DFT results

| formula | space group | case | theory | remark | V/N [Å³/atom] | observed |
|---|---|---|---|---|---|---|
| CuCo2Sn | P4/mmm, tetragonal | - | vdW-DF2 | - | 14.5 | - |
| CrZrTaC3 | Imm2, orthorhombic | - | SevenNet-0 (machine-learned potential) | - | 11.2 | - |
| PtMn2Ni2 | P4/n, tetragonal | superlattice with a 2 + 2 repeat | r2SCAN | - | 11.5 | - |
| AlGaSnBi2 | P4/nmm, tetragonal | superlattice with a 1 + 1 repeat | r2SCAN | doubtful: this method may have relaxed the cell to another structure than the given one | 28.9 | - |
| zincblende ZnS | F-43m, cubic | - | Stillinger-Weber (force field) | - | 19.7 | volume 20.51 Å³/atom (diffraction) |
| In2SeSH2 | P1 | 1 + 1 superlattice | HSE06+D3 | - | 23.9 | - |
| SnWO4 | I41md, tetragonal | - | r2SCAN | - | 12.1 | SnWO4 (Pnna): volume 13.65 Å³/atom (diffraction) |
| HfZrNi2Si4 | P4mm, tetragonal | - | MACE-MPA-0 (machine-learned potential) | - | 15.1 | - |
| PbS2 | I4/mcm, tetragonal | - | r2SCAN | - | 23.8 | - |
| Zr8FeNiCo2 | P422, tetragonal | superlattice with a 1 + 1 repeat | r2SCAN | - | 18.4 | - |
| ZrSnGe2O8 | Cmmm, orthorhombic | superlattice with a 1 + 1 repeat | HSE06 | - | 10.8 | - |
| Hf4Co2NiPt | P-1, triclinic | superlattice with a 2 + 2 repeat | MACE-MPA-0 (machine-learned potential) | - | 16.8 | - |
| Mo3WTe4Se4 | Pm | - | r2SCAN+D3(BJ) | - | 23.0 | - |
| TlInSb4 | P6/mmm, hexagonal | superlattice with a 2 + 2 repeat | r2SCAN | - | 28.5 | - |
| Ti2Fe3As2 | R3m, rhombohedral | - | HSE06 | - | 12.6 | - |
| BaSrNi2S6 | P-6m2, hexagonal | superlattice with a 1 + 1 repeat | r2SCAN | - | 21.0 | - |